First-principles data

Calculations on Si<sub>4</sub>GeC<sub>2</sub>Sn (Pm) with GFN1-xTB (tight binding) yield a D(E) averaged from about 0.2 eV below to about 0.2 eV above E<sub>F</sub> of 0.309 states/eV per atom. Calculations on FeTiSr<sub>2</sub>O<sub>6</sub> (P4/mmm) with DFT-PBE yield a D(E) averaged from about 0.2 eV below to about 0.2 eV above E<sub>F</sub> of 0.187 states/eV per atom, a spin polarisation near the Fermi level of -54.86 % and a maximum spin magnetic moment on a single atom of 2.714 Bohr magnetons. With DFT (LDA), we obtain for a two-dimensional (2D) nanosheet of SnZrTe<sub>4</sub> (+2.4% uniaxial strain along a shortest lattice vector) a D(E) averaged from about 0.2 eV below to about 0.2 eV above E<sub>F</sub> of 0.338 states/eV per atom, a total energy per atom referenced to zero strain of 3.552 meV per atom and an in-plane uniaxial stress (+ tensile, − compressive) of 1.075 N/m. Calculations on SnZnTe2 (R-3m) (at 2 GPa) with PW91 yield a D(E) averaged from about 0.2 eV below to about 0.2 eV above E<sub>F</sub> of 0.321 states/eV per atom and a mean Fermi velocity ⟨v<sub>F</sub>⟩ of 8.216 10⁵ m/s. Calculations on V<sub>3</sub>B<sub>4</sub> (Immm) with DFT (r2SCAN) yield a D(E) averaged from about 0.2 eV below to about 0.2 eV above E<sub>F</sub> of 0.385 states/eV per atom. With DFT (LDA), we obtain for SiNi3 (Pm-3m) (remark: doubtful) a D(E) averaged from about 0.2 eV below to about 0.2 eV above E<sub>F</sub> of 0.444 states/eV per atom. With DFT-PBE, we obtain for a two-dimensional (2D) nanosheet of WTaS<sub>4</sub> (-1.5% biaxial strain in its plane) a D(E) averaged from about 0.2 eV below to about 0.2 eV above E<sub>F</sub> of 0.439 states/eV per atom, a total energy per atom referenced to zero strain of 7.847 meV per atom and an avg. in-plane σ<sub>2D</sub> (tension > 0) of -2.603 N/m. With DFT-PBE, we obtain for NiIrPt<sub>2</sub>Si<sub>4</sub> (Pm) a D(E) averaged from about 0.2 eV below to about 0.2 eV above E<sub>F</sub> of 0.254 states/eV per atom. With DFT-PBEsol, we obtain for antiperovskite La3InO (Pm-3m) a D(E) averaged from about 0.2 eV below to about 0.2 eV above E<sub>F</sub> of 0.605 states/eV per atom, a Hill-averaged shear modulus G<sub>H</sub> of 40.33 GPa, an E<sub>Hill</sub> of 102.2 GPa, a C<sub>11</sub> of 134.8 GPa, a C<sub>12</sub> of 42.56 GPa and a C<sub>44</sub> of 36.88 GPa. With DFT (r2SCAN), we obtain for SnAlPtMn (F-43m) (on the lattice of MnNiAlSn) a D(E) averaged from about 0.2 eV below to about 0.2 eV above E<sub>F</sub> of 0.448 states/eV per atom, a mean Fermi velocity ⟨v<sub>F</sub>⟩ of 3.577 10⁵ m/s, a spin polarisation near the Fermi level of -25.80 % and a maximum spin magnetic moment on a single atom of 3.781 Bohr magnetons. With DFT-PBEsol, we obtain for CuCo (P-6m2) a D(E) averaged from about 0.2 eV below to about 0.2 eV above E<sub>F</sub> of 1.051 states/eV per atom, a mean Fermi velocity ⟨v<sub>F</sub>⟩ of 3.040 10⁵ m/s, a spin polarisation near the Fermi level of -66.77 % and a maximum spin magnetic moment on a single atom of 1.534 Bohr magnetons. Calculations on a sheet of WReO6 with DFT (r2SCAN) (remark: doubtful) yield a D(E) averaged from about 0.2 eV below to about 0.2 eV above E<sub>F</sub> of 0.197 states/eV per atom. With revPBE, we obtain for NiPd2Zn (P4/mmm) (on the lattice of NiCu2Zn) a D(E) averaged from about 0.2 eV below to about 0.2 eV above E<sub>F</sub> of 0.836 states/eV per atom, a mean Fermi velocity ⟨v<sub>F</sub>⟩ of 3.432 10⁵ m/s, a spin polarisation near the Fermi level of -30.79 % and a maximum spin magnetic moment on a single atom of 0.519 Bohr magnetons. With WC, we obtain for PbY<sub>3</sub>C (Pm-3m) a D(E) averaged from about 0.2 eV below to about 0.2 eV above E<sub>F</sub> of 0.465 states/eV per atom. With DFT-PBEsol, we obtain for NiCoRuSi<sub>6</sub> (P3m1) (+2% biaxial strain in the (0001) plane) a D(E) averaged from about 0.2 eV below to about 0.2 eV above E<sub>F</sub> of 0.371 states/eV per atom, a total energy per atom referenced to zero strain of 8.731 meV per atom and an average in-plane stress (tensile positive) of 5.189 GPa. Calculations on ZrHf<sub>3</sub>N<sub>4</sub> (Cmmm) (+1.5% biaxial strain in the (001) plane) with DFT-PBE yield a D(E) averaged from about 0.2 eV below to about 0.2 eV above E<sub>F</sub> of 0.300 states/eV per atom. With LDA (VWN), we obtain for a sheet of NbMoS4 a D(E) averaged from about 0.2 eV below to about 0.2 eV above E<sub>F</sub> of 0.498 states/eV per atom. Calculations on Al<sub>2</sub>CoTi (Fm-3m) with DFT-PBE yield a D(E) averaged from about 0.2 eV below to about 0.2 eV above E<sub>F</sub> of 0.964 states/eV per atom, a mean Fermi velocity ⟨v<sub>F</sub>⟩ of 1.967 10⁵ m/s, a spin polarisation near the Fermi level of 71.83 % and a maximum spin magnetic moment on a single atom of 0.651 Bohr magnetons. With DFT-PBE, we obtain for Cu<sub>3</sub>AgPt<sub>2</sub> (Pm) (on the lattice of Ni2AgCu3) a D(E) averaged from about 0.2 eV below to about 0.2 eV above E<sub>F</sub> of 0.321 states/eV per atom. Calculations on VSi<sub>2</sub> (I4/mmm) (on the lattice of WSi2) with DFT-PBE yield a D(E) averaged from about 0.2 eV below to about 0.2 eV above E<sub>F</sub> of 0.444 states/eV per atom and a mean Fermi velocity ⟨v<sub>F</sub>⟩ of 4.797 10⁵ m/s. Calculations on BaNi<sub>2</sub>GeSn (I4mm) with DFT-PBE yield a D(E) averaged from about 0.2 eV below to about 0.2 eV above E<sub>F</sub> of 0.671 states/eV per atom. Calculations on CuVO<sub>2</sub> (P6<sub>3</sub>/mmc) (at 3 GPa) with DFT-PBEsol yield a D(E) averaged from about 0.2 eV below to about 0.2 eV above E<sub>F</sub> of 0.656 states/eV per atom, a spin polarisation near the Fermi level of 83.35 % and a maximum spin magnetic moment on a single atom of 1.407 Bohr magnetons. With PW91, we obtain for Bi<sub>2</sub>MnCa (P4/nmm) a D(E) averaged from about 0.2 eV below to about 0.2 eV above E<sub>F</sub> of 0.308 states/eV per atom and a maximum spin magnetic moment on a single atom of 3.994 Bohr magnetons. Experimentally, it has an ordered moment of 3.73 μB (for Mn, 10 K, neutron powder diffraction). Calculations on rock-salt TaC (Fm-3m) with DFT-PBEsol yield a D(E) averaged from about 0.2 eV below to about 0.2 eV above E<sub>F</sub> of 0.315 states/eV per atom and a mean Fermi velocity ⟨v<sub>F</sub>⟩ of 9.572 10⁵ m/s.